Computed values

Task: estimate the DFT-HSE06 result for BiAg2GaS4 (I-4).
Answer: V/N 25.0 Å³/atom

Task: estimate the PET-OMAD-S (machine-learned potential) result for In₄TeN₃ (Pm-3m, No. 221).
Answer: V/N 17.5 Å³/atom

Q: What does DFT-r2SCAN give for In2S3 (R-3c)?
A: The V/N is 22.3 Å³/atom.
Experiment gives it a volume of 21.83 Å³/atom (diffraction).

Q: What does HSE03 give for Nb4Rh4Sn3Sb (P-43m) (+1% biaxial strain in the (111) plane)?
A: The V/N is 19.5 Å³/atom.

Q: What does r2SCAN+rVV10 give for CdBeSSe (P3m1, No. 156)?
A: The V/N is 20.9 Å³/atom.

Task: estimate the DFT-HSE06 result for Cu2Ge4Sb5As (Cm).
Answer: V/N 26.7 Å³/atom

Q: What does DFT-r2SCAN give for Cd₂GeSiBi₄ (I-4, No. 82)?
A: The V/N is 34.2 Å³/atom.

Task: estimate the DFT-PBEsol result for SrMgZnAl₂ (I-4m2, No. 119).
Answer: V/N 22.6 Å³/atom

Task: estimate the DFT-r2SCAN result for Ba₂CuIrGe₆ (Amm2, No. 38).
Answer: V/N 21.4 Å³/atom

Q: What does DFT-r2SCAN give for RbKSc₂S₄ (P-6m2, No. 187)?
A: The V/N is 23.6 Å³/atom.

Q: What does optB88-vdW give for Al₄P₃Sb (R3m, No. 160)?
A: The V/N is 22.9 Å³/atom.

Task: estimate the r2SCAN+D3(BJ) result for chalcopyrite copper aluminum sulfide (I-42d, No. 122).
Answer: V/N 18.1 Å³/atom
When it is measured, the volume is 18.38 Å³/atom (diffraction).

Q: What does DFT-PBEsol give for SnGe₁₂Si₃ (P3m1, No. 156) (biaxial ε∥ = +1.5%, (0001) plane)?
A: The V/N is 23.4 Å³/atom.

Task: estimate the DFT (LDA) result for Ca₂Ag₃Au₃Ga₄ (Imm2, No. 44).
Answer: V/N 18.4 Å³/atom

Task: estimate the DFT-PBEsol result for SnGeSi (P3m1, No. 156).
Answer: V/N 25.5 Å³/atom

Q: What does DFT-r2SCAN give for RbK5P2 (P3m1) (-0.75% biaxial strain in the (0001) plane)?
A: The V/N is 35.4 Å³/atom.